LaCoSiP (P4/nmm, #129) was studied in HSE, where its calculated band gap E_g equals 0.00 eV.

C2H9N4Te4P (Cc) was studied in DFT-LDA, where its calculated band gap E_g equals 1.14 eV.

Within HSE06+D3(BJ), ZrSn3Se8 (P-3m1, #164) is found to have a calculated band gap E_g of 0.80 eV.

As measured, CoCl2 (R-3m) has an optical gap of 3.35 eV (single crystal, charge-transfer absorption edge). Within HSE, CdCl2-type CoCl2 (R-3m) is found to have a calculated band gap E_g of 4.09 eV.

Measurements on unstrained HfO2 (amorphous) find a band gap of 5.7 eV (electron energy loss spectroscopy). orthorhombic-I hafnium dioxide (+3% shear strain between [001] and [010]) was studied in HSE, where its calculated band gap E_g equals 6.00 eV.

TiWIrCu (Pm, #6) (on the lattice of TiWNiCu) was studied in r2SCAN+rVV10, where its calculated band gap E_g equals 0.00 eV.

Within r²SCAN, PbMg2Zn2SeTe4 (Cm, #8) (on the lattice of HgMg2Zn2SeTe4) is found to have a calculated band gap E_g of 1.11 eV.

NaLaTi2O6 (P4/mmm) was studied in DFT-LDA, where its calculated band gap E_g equals 1.92 eV.

Within HSE, BaSr3SeTe3 (Amm2, #38) is found to have a calculated band gap E_g of 2.45 eV.

Within HSE12s, RbIn2TiCl6 (R3) is found to have a calculated band gap E_g of 0.00 eV.

As measured, unstrained Sr2TiO4 (I4/mmm) has a band gap of 3.5 eV (powder, UV-Vis against BaSO4). Within HSE03, layered perovskite distrontium titanate (+1.5% uniaxial strain along [110]) is found to have a calculated band gap E_g of 3.14 eV.

Within HSE, InGa4N2As3 (Imm2, #44) is found to have a calculated band gap E_g of 0.29 eV.